{"compound": "cubic BiPdBa2", "space_group": "Fm-3m", "system": "(3 3 1) face", "method": "r²SCAN", "remark": "perhaps lowered by a distortion", "specific surface energy [J/m^2]": 0.28}
{"compound": "A15 BeMo3", "system": "(2 2 1) face", "method": "r²SCAN", "specific surface energy [J/m^2]": 3.00}
{"compound": "trigonal ReWScO8", "space_group": "P3m1", "system": "(11-20) face", "method": "HSE06, with the vacuum from r²SCAN+rVV10", "E_vac − E_VBM (HSE06) [eV]": 8.86, "electron affinity χ calculated with HSE06 [eV]": 4.28}
{"compound": "tetragonal PtSi39", "space_group": "I-4", "method": "r²SCANh", "calculated electronic band gap [eV]": 0.62}
{"compound": "monoclinic ZnLi2SiO4", "space_group": "Pc", "system": "gap: G0W0, wavelength: 589, thickness: 500", "method": "r²SCAN with independent particles and G0W0's gap", "polarization-dependent absorption edge shift [eV]": 0.20, "α(589 nm) [per μm]": 0.00, "ε∞ (IPA)": 2.56, "Abbe value": 83.7}
{"compound": "pyrite-type PtSb2", "space_group": "Pa-3", "measured": "formation enthalpy -159.6 kJ/mol (powder, high-temperature direct synthesis calorimetry)", "method": "r²SCAN+rVV10", "ΔHf [eV/atom]": -0.53}
{"compound": "dimer configuration H-Si(NH)(O)-O-Si-Br strained by +2%", "method": "GGA-PBE", "destabilisation due to strain and steric congestion [eV per dimer]": 0.64}
{"compound": "Be- and S-doped GaP (N_Be = 10^18.95 cm⁻³, N_S = 10^17.3 cm⁻³, T_growth = 1000 °C, anion share = 0)", "method": "VASP (PBEsol)", "remark": "in holes, at the solubility limit", "common logarithm of the doping limit per cubic centimetre": 20.15}
{"compound": "0.65 µm of AlP, doped to 1e15 cm⁻³", "method": "VASP (PBE)", "remark": "an upper limit", "log10 of the tunneling current at the breakdown voltage [A/cm²]": -20}
{"compound": "rhombohedral BiYCl6", "space_group": "R-3", "method": "HSE", "calculated direct gap Eg^dir [eV]": 4.67}
{"compound": "Heusler Pd2MgSb", "system": "(1 1 0) face", "method": "r²SCAN", "workfunction [eV]": 4.29}
{"compound": "hexagonal ordered Hg0.5Zn0.5O", "space_group": "P63/mmc", "system": "(10-10) face", "method": "r²SCAN+rVV10", "depth of the valence band maximum below the vacuum level in semilocal DFT [eV]": 5.91, "electron affinity (semilocal DFT) [eV]": 4.87}
{"compound": "Cu–0.09% Ta with a grain size of 40 nm and Σ5(100) twist grain boundaries", "method": "Our DFT code (PBE) with saddles", "host diffusion activation energy QGB in the covered boundary [eV]": 1.18, "intragranular solute content Xg [at%]": 0.005, "E_seg [eV]": -0.570, "log10 lifetime (h)": 3.05}
{"compound": "hexagonal AlLiO2", "space_group": "P63mc", "method": "r²SCAN", "calculated electronic band gap [eV]": 7.42}
{"compound": "tetragonal GaZnTlS4", "space_group": "I-4", "system": "(1 0 0) face", "method": "r²SCAN+rVV10", "ionization energy [eV]": 6.55}
{"compound": "triclinic Tl2SiSe3", "space_group": "P-1", "method": "HSE", "calculated direct gap Eg^dir [eV]": 2.21}